Simulation summary

C14H12O8S4 (P-1), under biaxial strain of +2% in the (001) plane, other dimensions fixed | HSE06+D3 | computed band gap 1.83 eV
C14H18Ag2Cl4N2 (C2/m), +3% biaxial strain in the (001) plane | r2SCAN+D3(BJ) | computed band gap 0.76 eV
Ge5SSe2Te2 (R-3m), under 1 GPa | DFT-HSE06 | computed band gap 0.23 eV
Ag4Hg2SiGeSe4Te4 (C2) | M06-2X | computed band gap 3.49 eV
Zr4Ag3Pt5Sn4 (P-43m) | DFT (LDA) | computed band gap 0.00 eV
Rb2Ga2PbSn (P4mm) | r2SCAN+D3(BJ) | computed band gap 0.00 eV
Si3GeC4 (Amm2), at 12 GPa | r2SCAN0 | computed band gap 3.75 eV
Sc3UCo6Ge2 (P3m1), (0001) plane strained biaxially by +1% | HISS | computed band gap 0.00 eV
CoSn2Si2 (C2/m) | DFT (LDA) | computed band gap 0.00 eV
Cs2PdS2 (Cmc2_1) | DFT-r2SCAN | computed band gap 1.27 eV
Li2PtH6 (Fm-3m), +2% strain along the [110] axis, no transverse cell relaxation | DD-RSH-CAM | computed band gap 4.65 eV
Cu2GaInO4 (P-3m1) | DFT-PBEsol | computed band gap 0.46 eV
BiSb3P4O4 (P1) | rVV10 | computed band gap 0.48 eV
Pd3In (Pm-3m), uniaxial strain ε = +1.6% along [111] | DFT-r2SCAN | computed band gap 0.00 eV
Zn3CdGa2N2O4 (P1), +1.5% strain along the [100] axis, no transverse cell relaxation | DFT-PBEsol | computed band gap 0.69 eV
MnTe (I4/m), fixed NiTe cell | DFT-r2SCAN | computed band gap 0.00 eV; vs expt.: unstrained MnTe (P63/mmc): band gap = 1.27 eV
Ru3Pd3Al5Sn (Cmm2) | TASK | computed band gap 0.00 eV
SrCoIn (Pnma) | DFT-PBEsol | computed band gap 0.00 eV
Co2Ni3Cu2Al7 (Amm2), -3% biaxial strain in the (010) plane | DFT-PBEsol | computed band gap 0.00 eV
NaLiZnS2 (P3m1) | DFT-r2SCAN | computed band gap 2.47 eV; vs expt.: NaLiZnS2 (alloy, P-3m1): band gap = 3.41 eV (UV-Vis transmission)
AgAlSiTe2Se2 (C2), ordered C2 structure with 100% unlike-atom pairs | DFT-HSE06 | computed band gap 2.58 eV
CuCoAl (P-62m), fixed TiCoAl cell | rMS-RPBEl | computed band gap 0.00 eV
SrCu2O2 (I4_1/amd), (110) plane strained biaxially by +0.5% | DFT-HSE06 | computed band gap 3.23 eV; vs expt.: unstrained SrCu2O2 (tetragonal, I41/amd): optical gap = 3.3 eV (direct, approximate)
HgZn4S2Te3 (Cm), under biaxial strain of -2.25% in the (001) plane, other dimensions fixed | DFT-r2SCAN | computed band gap 1.10 eV
Na2LiGaF6 (Fm-3m) | DFT-r2SCAN | computed band gap 7.02 eV
IrCo2AgAl4 (R-3m) | HISS | computed band gap 0.00 eV
alpha-quartz SiO2 | GW (G₀W₀@PBEsol) | computed band gap 8.83 eV; vs expt.: band gap = 8.9 eV (α-quartz)
Cd4SSe3 (C2/m) | DFT-HSE06 | computed band gap 0.42 eV
wurtzstannite Cu2ZnSiSe4 | DFT-HSE06 | computed band gap 1.71 eV; vs expt.: band gap = 2.15 eV (wurtz-stannite, indirect, E perpendicular to c, extrapolated to 0 K)
MgGeZnSe3 (P3m1), on the lattice of MgSnZnSe3 | sX-LDA | computed band gap 0.52 eV
Cr2OSBr2 (Pmmn), at 1 GPa | PBE0 | computed band gap 2.88 eV
LaZnSi (P-6m2) | DFT-HSE06 | computed band gap 0.00 eV